DFT results

Within PET-OMAD-S (machine-learned potential), MgAg [R-3m, No. 166] is found to have a mean atomic volume of 18.1 Å^3/atom. Experimentally, MgAg (Pm-3m) has a volume of 17.64 Å³/atom (diffraction).